LaLuSe3 (space group Pnma) was studied in SCAN+rVV10, where its calculated electronic band gap equals 2.24 eV. Pr2Fe2O3Se2 (space group I4/mmm) was studied in PBEsol+DMFT (remark: 4f levels left out), where its calculated electronic band gap equals 1.80 eV. Within DFT-r2SCAN, Pb4SnS4Te (space group I4mm) (+1% axial strain along [100] at fixed cross-section) is found to have a calculated electronic band gap of 0.68 eV. Within HSE06+D3(BJ), alpha-tetrathiafulvalene (C6H4S4) (space group P21/c) (at 6 GPa) is found to have a calculated electronic band gap of 1.63 eV. CdTiP2O8 (space group C2/m) was studied in DFT-r2SCAN, where its calculated electronic band gap equals 2.59 eV. Within revPBE0+SOC, P2TeO8 (space group C2/m) is found to have a calculated electronic band gap of 4.12 eV. Within r²SCANh, C4H16Cl6N2Pt (space group Immm) (under an applied pressure of 2 GPa) is found to have a calculated electronic band gap of 3.22 eV. Mg2CuAlTe4 (space group I-42m) was studied in DFT-r2SCAN, where its calculated electronic band gap equals 1.95 eV. Within DFT-HSE06, WMnFeGa (space group P-43m) is found to have a calculated electronic band gap of 0.35 eV. Zr2HgGa (space group P4/mmm) (in the Zr2HgAl lattice) was studied in DFT-HSE06, where its calculated electronic band gap equals 0.00 eV. Experiment gives unstrained PbCl2 (orthorhombic, Pnma) a band gap of 4.88 eV (298 K). cotunnite (PbCl2) (space group Pnma) (+2.25% shear, axes [010] and [100]) was studied in evGW@r²SCAN, where its calculated electronic band gap equals 5.77 eV. C5H7N3O3 (space group P21/c) (under an applied pressure of 6 GPa) was studied in HSE06+D3(BJ), where its calculated electronic band gap equals 2.73 eV. Ti4Mn3Rh (space group P4/mmm) (-3% uniaxial strain along [110]) was studied in r²SCAN-L, where its calculated electronic band gap equals 0.00 eV. Within DFT-PBEsol, Ag2BiSbO4 (space group C2) (in the K2BiSbO4 lattice) is found to have a calculated electronic band gap of 0.88 eV. Within HSE06+D3(BJ), VW3S7Te (space group P3m1) is found to have a calculated electronic band gap of 0.00 eV. Within DFT-HSE06, Sr2CuCrO3S (space group Pmmn) (up-up-down-down magnetic structure) is found to have a calculated electronic band gap of 2.90 eV. Within optB88-vdW, Lu2Zn3Si (space group Fmmm) (in the Sc2Zn3Si lattice) is found to have a calculated electronic band gap of 0.00 eV. Within PBE0-1/3, Ti2Sn2S5Se3 (space group P3m1) (on the lattice of Hf2Sn2S5Se3) is found to have a calculated electronic band gap of 2.29 eV. Within PBEsol+DMFT, Ca2CoZn2 (space group Immm) (on the lattice of Ca2PdZn2) is found to have a calculated electronic band gap of 0.00 eV. Y3MnFeSb3O14 (space group R-3m) was studied in PBEsol+DMFT, where its calculated electronic band gap equals 1.50 eV. GeSn11 (space group P31m) was studied in DFT-PBEsol, where its calculated electronic band gap equals 0.00 eV. SrP (space group P63/mmc) (initial structure: NiAs type) was studied in DFT-HSE06, where its calculated electronic band gap equals 0.00 eV. Experiment gives NbO2 (I41/a) a band gap of 0.88 eV. NbO2 (space group I41/amd) was studied in LAK, where its calculated electronic band gap equals 0.00 eV. alpha-KrF2 (under an applied pressure of 4 GPa) was studied in vdW-DF2, where its calculated electronic band gap equals 2.13 eV. C10H4Cl2N4Se4 (space group P21/c) was studied in HSE06+D3, where its calculated electronic band gap equals 2.18 eV. Within HSE06+D3(BJ), Hf3TiSe8 (space group R-3m) (under an applied pressure of 4.5 GPa) (remark: doubtful) is found to have a calculated electronic band gap of 0.28 eV. Sn2Te2Se (space group Cmc21) (-2.25% axial strain along [100] at fixed cross-section) was studied in BEEF-vdW, where its calculated electronic band gap equals 0.00 eV. Within DFT-r2SCAN, Gd4BiSbS4 (space group P4/mmm) is found to have a calculated electronic band gap of 0.00 eV. Os2Al3Ga (space group C2) was studied in AM05, where its calculated electronic band gap equals 0.45 eV. Experimentally, Ni3In (P63/mmc) has a band gap of 0 eV (a metal, no gap). Within DFT-r2SCAN, Cu3Au-type Ni3In (opposite spins on successive (111) layers) is found to have a calculated electronic band gap of 0.00 eV. ZrTiN2 (space group C2/m) ([100] axis strained uniaxially by -3%) was studied in MS2, where its calculated electronic band gap equals 0.00 eV. MgHg3Se4 (space group Pc) (+2% uniaxial strain along [001], other dimensions held) was studied in DFT-PBEsol, where its calculated electronic band gap equals 0.00 eV.